Computed values

Task: estimate the r²SCAN50+SOC result for SnPbMg2SeTe3 (space group #6).
Answer: calculated energy band gap 3.1 eV

Task: estimate the DFT-HSE06 result for Nb2Ta2CN3 (space group Pm).
Answer: calculated energy band gap 0.0 eV

Task: estimate the optPBE-vdW result for TaWMo2P4 (space group #38).
Answer: calculated energy band gap 0.0 eV

Task: estimate the DFT-HSE06 result for MnTe2 (space group P-3m1) (on the lattice of VTe2).
Answer: calculated energy band gap 0.0 eV

Task: estimate the DFT-HSE06 result for 2H-YCuO2 (space group P63/mmc).
Answer: calculated energy band gap 4.0 eV
As measured, YCuO2 (phase not stated) has an optical gap of 3.5 eV.

Q: What does DFT-r2SCAN give for Rb2SnF2Cl4 (space group C2/m)?
A: The calculated energy band gap is 3.9 eV.

Task: estimate the MS2 result for Cu4Pt (space group #12).
Answer: calculated energy band gap 0.0 eV

Task: estimate the HSE06+D3(BJ) result for PdTaNbS4Se2 (space group #8).
Answer: calculated energy band gap 0.0 eV

Task: estimate the DFT-PBEsol result for Pd4Ni (space group #139) (-2% uniaxial deformation along [110]).
Answer: calculated energy band gap 0.0 eV

Task: estimate the LAK result for InGa4AlN6 (space group #156).
Answer: calculated energy band gap 1.6 eV

Task: estimate the sX-LDA result for HfZr3 (space group Pmm2).
Answer: calculated energy band gap 0.0 eV

Q: What does DFT-HSE06 give for cubic cadmium telluride (+2% isotropic strain within the (111) plane)?
A: The calculated energy band gap is 1.3 eV.
When unstrained CdTe (cubic, F-43m) is measured, the band gap is 1.45 eV.

Q: What does r²SCANh give for Ag2SiS3 (space group Cc) (at 8 GPa)?
A: The calculated energy band gap is 2.8 eV.

Task: estimate the DFT (LDA) result for KSnFI2 (space group #11) (+3% isotropic strain within the (001) plane).
Answer: calculated energy band gap 2.2 eV

Q: What does r²SCAN-L give for Sc2PS (space group #12)?
A: The calculated energy band gap is 0.0 eV.

Q: What does WC give for Cs2Au2Se3S (space group #38)?
A: The calculated energy band gap is 0.8 eV.

Q: What does MS-PBEl give for IrGe2 (space group Fm-3m)?
A: The calculated energy band gap is 0.0 eV.

Q: What does HSE06+D3(BJ) give for gallium(II) sulfide (GaS) (space group #160) (+3% isotropic strain within the (0001) plane)?
A: The calculated energy band gap is 2.0 eV.
In experiments on GaS (3-layer polytype, R3m), the band gap is 2.53 eV (nanostructure, optical).

Q: What does DFT-HSE06 give for wurtzite GaN (space group P63mc) (-2.4% uniaxial strain along [1-100])?
A: The calculated energy band gap is 3.1 eV.
In the lab, unstrained GaN (wurtzite, P63mc) shows a band gap of 3.5 eV.

Q: What does DFT-HSE06 give for ilmenite nickel(II) titanate (space group #148) (remark: not the ground state)?
A: The calculated energy band gap is 4.1 eV.

Task: estimate the r²SCAN0 result for MgAg2SnTe4 (space group I-42m).
Answer: calculated energy band gap 1.6 eV

Task: estimate the rVV10 result for Lu2Sc2S4Br3Cl (space group #42).
Answer: calculated energy band gap 2.0 eV

Q: What does PBE0 give for CsRbLiAlH6 (space group P3m1)?
A: The calculated energy band gap is 4.3 eV.

Q: What does vdW-DF3-opt1 give for lithium hexafluorophosphate (LiPF6) (space group #225)?
A: The calculated energy band gap is 7.6 eV.